Computed values

crystal & symmetry & system & measured & functional & remark & result \\
\hline
body-centered cubic elemental tantalum & - & - & plasma energy 7.2 eV (295 K, Drude fit) & DFT-PBE & - & D(E) averaged from about 0.4 eV below to about 0.4 eV above EF 1.308 states/eV per atom; direction-averaged ωp 8.723 eV; ρ × λ (directional average) 4.288 10⁻¹⁶ Ω m² \\
TaNbVN3 & P3m1, no. 156 & neutral Nb-on-vanadium antisite (Nb_V), cell size N_atoms = 24 & - & DFT-PBE & - & D(E) averaged from about 0.4 eV below to about 0.4 eV above EF 0.134 states/eV per atom \\
C15 TaCo2 & Fd-3m, no. 227 & substitutional Zr on the Ta site (ZrTa), 1-in-8 replacement & - & rSCAN & - & D(E) averaged from about 0.4 eV below to about 0.4 eV above EF 1.025 states/eV per atom; spin polarization around the Fermi energy 1.35 %; maximum local spin moment 1.386 Bohr magnetons \\
VTaC2 & P4/mmm & neutral V vacancy, 32-atom cell & - & rSCAN & - & D(E) averaged from about 0.4 eV below to about 0.4 eV above EF 0.427 states/eV per atom \\
BiVSe4 & P-6m2, no. 187 & substitutional Sn on the Bi site (Sn_Bi), 1-in-4 replacement & - & PBE+D3(BJ) & - & D(E) averaged from about 0.4 eV below to about 0.4 eV above EF 0.594 states/eV per atom; spin polarization around the Fermi energy -6.26 %; net spin magnetic moment per cell 3.87 Bohr magnetons; maximum local spin moment 0.997 Bohr magnetons \\
Sc2Ni2In & P4/mbm, no. 127 & - & - & MS2 & doubtful: the average over energy may be far from the value at the Fermi level itself, and can even change the other way & D(E) averaged from about 0.4 eV below to about 0.4 eV above EF 0.695 states/eV per atom \\
WMoGeSi3 & Cm, no. 8 & - & - & rVV10 & - & D(E) averaged from about 0.4 eV below to about 0.4 eV above EF 0.159 states/eV per atom \\
Pt2Al3 & P-3m1, no. 164 & - & - & DFT-PBE & - & D(E) averaged from about 0.4 eV below to about 0.4 eV above EF 0.189 states/eV per atom \\
CdI2-type iron diiodide & - & substitutional Ag on the Fe site (AgFe), x_Ag = 25% & - & DFT (LDA) & - & D(E) averaged from about 0.4 eV below to about 0.4 eV above EF 1.099 states/eV per atom; spin polarization around the Fermi energy -52.51 %; net spin magnetic moment per cell 12.75 Bohr magnetons; maximum local spin moment 3.483 Bohr magnetons \\
Te3Se5 & Pm-3m, no. 221 & - & - & DFT (r2SCAN) & - & D(E) averaged from about 0.4 eV below to about 0.4 eV above EF 0.539 states/eV per atom \\
TiTa3Nb2C3 & Cm, no. 8 & neutral vacancy on the Ta sublattice (VTa) (site 3 of 3), cell size N_atoms = 27 & - & DFT (r2SCAN) & - & D(E) averaged from about 0.4 eV below to about 0.4 eV above EF 0.503 states/eV per atom \\
Ba3N & P63/mcm, no. 193 & - & - & vdW-DF-C09 & - & D(E) averaged from about 0.4 eV below to about 0.4 eV above EF 0.628 states/eV per atom \\
TaSiC2 & P3m1, no. 156 & - & - & SCAN & - & D(E) averaged from about 0.4 eV below to about 0.4 eV above EF 0.393 states/eV per atom \\
Mg2Sn2As3 & R3m, no. 160 & neutral vacancy on the Sn sublattice (VSn) (3-fold site), cell size N_atoms = 28 & - & DFT-PBEsol & - & D(E) averaged from about 0.4 eV below to about 0.4 eV above EF 0.353 states/eV per atom \\
NbW3S8 & Pmm2, no. 25 & - & - & rev-vdW-DF2 & - & D(E) averaged from about 0.4 eV below to about 0.4 eV above EF 0.226 states/eV per atom \\
ZrNbMo4S12 & Cm, no. 8 & - & - & optB88-vdW & - & D(E) averaged from about 0.4 eV below to about 0.4 eV above EF 0.445 states/eV per atom; mixing enthalpy with respect to Cm NbMo2S6 and Cm ZrMo2S6 2.815 meV per atom \\
Cd3S2Se & P-3m1, no. 164 & substitutional Bi on the S site (BiS), x_Bi = 25% & - & DFT (LDA) & - & D(E) averaged from about 0.4 eV below to about 0.4 eV above EF 0.160 states/eV per atom \\
SnGeSi3 & R3m & neutral Si vacancy (site 5 of 6), 30-atom cell & - & DFT-PBEsol & - & D(E) averaged from about 0.4 eV below to about 0.4 eV above EF 0.225 states/eV per atom \\
Ga4AlBi5 & Cm & - & - & AM05 & - & D(E) averaged from about 0.4 eV below to about 0.4 eV above EF 0.081 states/eV per atom \\
NbMoS2Se2 & P3m1, no. 156 & substitutional Sb on the Mo site (SbMo), 1-in-4 replacement & - & RPBE & - & D(E) averaged from about 0.4 eV below to about 0.4 eV above EF 0.488 states/eV per atom \\
Y2AlSi2 & Immm, no. 71 & substitutional In on the Al site (InAl), x_In = 25% & - & PW91 & - & D(E) averaged from about 0.4 eV below to about 0.4 eV above EF 0.421 states/eV per atom \\
CoCuGe2 & Pmn21, no. 31 & - & - & DFT-PBEsol & - & D(E) averaged from about 0.4 eV below to about 0.4 eV above EF 0.433 states/eV per atom \\
NbWS4 & P-6m2 & Ta substituting for Nb, 1 in 4 & - & GFN1-xTB (tight binding) & - & D(E) averaged from about 0.4 eV below to about 0.4 eV above EF 0.462 states/eV per atom \\
TaNb & Pm-3m, no. 221 & - & - & DFT (r2SCAN) & - & D(E) averaged from about 0.4 eV below to about 0.4 eV above EF 1.306 states/eV per atom; polycrystalline shear modulus in the Voigt-Reuss-Hill approximation 49.27 GPa; Hill-averaged Young's modulus 136.0 GPa; mixing energy relative to Nb and Ta in the Im-3m structure 5.972 meV per atom \\